First-principles data

According to DFT-r2SCAN, trigonal NaLuW₂O₈ (P3̄m1, no. 164) has a formation energy of -2.66 eV per atom.
According to r2SCAN+U, alpha-Sr₂CrO₄ (I4/mmm, no. 139) has a theoretical least direct gap of 0.67 eV. Experiment gives Sr2CrO4 (I4/mmm) a band gap of 0.3 eV (film, in-plane optical conductivity).
At the DFT-r2SCAN level, tetragonal ZnInGaTe₄ (I4̄, no. 82) shows a formation energy of -0.48 eV per atom.
At the DFT-r2SCAN level, hexagonal TaNbW₂Co₃ (P6/mmm, no. 191) shows a formation energy of 0.00 eV per atom.
According to DFT-PBE, tetragonal BaTiO₃ has a volume of 13.3 Å³ per atom. Experimentally, it has a volume of 12.85 Å³/atom (diffraction).
At the r2SCAN+rVV10 level, tetragonal TiNF (P4/nmm, no. 129) shows a bulk modulus of 77 GPa.
At the DFT-r2SCAN level, hexagonal U₂Cr (P6/mmm, no. 191) shows a shear modulus of 158 GPa and a Young's modulus of 349 GPa.
According to DFT-HSE06, Na2FeBr4 (Cmmm) has a theoretical band gap of 3.77 eV.
At the r2SCAN+rVV10 level, rhombohedral Hg₃AlAsTe₃ (R3m, no. 160) shows a density of 7.17 g/cm³, an energy above competing phases of 52 meV/atom and a cohesive energy of 2.29 eV/atom.
According to DFT-PBE, cubic VOF (P2₁3, no. 198) has a shear modulus of 78 GPa and a Young's modulus of 203 GPa.
According to r2SCAN+D4, triclinic Si₃H₃OBr₇·H₂O (P1, no. 1) has a density of 2.76 g/cm³.
At the DFT-PBE level, U5IrTe3 (P63/mcm) shows a density of 13.30 g/cm³, an energy above competing phases of 135 meV/atom, a cohesive energy of 5.45 eV/atom and a states at Fermi level of 2.51 per eV per atom.
At the r2SCAN+U level, monoclinic CuMg₃NiO₅ (Cm, no. 8) shows a formation energy of -2.19 eV per atom.
According to DFT-r2SCAN, K2AuBS4 (I4/mcm) (no spin) has a volume of 22.3 Å³ per atom.
According to DFT-r2SCAN, Pt (no spin) has a density of 21.19 g/cm³, a cohesive energy of 5.68 eV/atom and a states at Fermi level of 1.916 per eV per atom. In the lab, Pt (fc cubic, Fm-3m) shows a density of 21.5 g/cm³ (293 K). In the lab, Pt (fcc, Fm-3m) shows a cohesive energy of 564 kJ/mol (0 K).
At the r2SCANh level, tetragonal LaCuOSe (P4/nmm, no. 129) shows a theoretical least direct gap of 2.61 eV, a density of 6.80 g/cm³ and an energy above competing phases of -64 meV/atom. Experimentally, it has a band gap of 2.8 eV (ZrCuSiAs type).
At the DFT-HSE06 level, tetragonal CsLaTa₂O₇ (P4/mmm, no. 123) shows a formation energy of -3.05 eV per atom.
According to r2SCAN+U, rhombohedral CoFe₄AlO₈ (R3m, no. 160) has a formation energy of -1.87 eV per atom.
According to DFT-PBE, tetragonal KNpO₂(PO₄) (P4/nmm, no. 129) has a formation energy of -2.55 eV per atom.
At the DFT-r2SCAN level, rhombohedral Ba₂Ca₃Fe₂H₁₃ (R3m, no. 160) shows a density of 3.36 g/cm³, an energy above competing phases of 89 meV/atom, a cohesive energy of 3.01 eV/atom and a states at Fermi level of 0.05 per eV per atom.
According to r2SCAN+rVV10, Cs2PbSnI6 (Fm-3m) has a formation energy of -1.09 eV per atom.
According to r2SCAN+rVV10, triclinic Na₅V₃O₈ (P1, no. 1) has a density of 3.92 g/cm³, an energy above competing phases of 73 meV/atom and a cohesive energy of 5.03 eV/atom.
According to DFT-r2SCAN, tetragonal SnGe₈Si (I4̄m2, no. 119) (no spin) has a volume of 23.6 Å³ per atom.
At the DFT-r2SCAN level, orthorhombic LuY₂Ni₃Pb₃ (Amm2, no. 38) shows a theoretical band gap of 0.00 eV.
At the DFT-r2SCAN level, hexagonal EuNi₅H₃ (P6mm, no. 183) shows a density of 7.97 g/cm³, a cohesive energy of 3.73 eV/atom and a states at Fermi level of 0.73 per eV per atom.
According to DFT-r2SCAN, monoclinic Sr₂ZrSnO₆ (P2₁/c, no. 14) has an electronic permittivity by r2SCAN of 4.01.
According to DFT-r2SCAN, tetragonal Ca₂LaTi₂N₅ (I4/mmm, no. 139) has a formation energy of -1.61 eV per atom.
According to r2SCAN+D4, (C4H4N2)(I2) (C2/m) has a theoretical least direct gap of 2.41 eV.
According to DFT-r2SCAN, orthorhombic U₉B₂N₉ (Cmmm, no. 65) (no spin) has a density of 14.22 g/cm³, a cohesive energy of 6.51 eV/atom and a states at Fermi level of 2.333 per eV per atom.
According to DFT-r2SCAN, orthorhombic CsP₂O₄N (Pmn2₁, no. 31) has a bulk modulus of 29 GPa.
According to DFT-r2SCAN, hexagonal Ni₃H (P6₃22, no. 182) has a volume of 8.4 Å³ per atom.
According to the Bethe-Salpeter equation (on r2SCAN's bands, from HSE06's gap), orthorhombic LaAuO₃ (Pbcm, no. 57) (gap: HSE06) has a photon energy of the first bright exciton (counted from HSE06's gap) of 3.17 eV.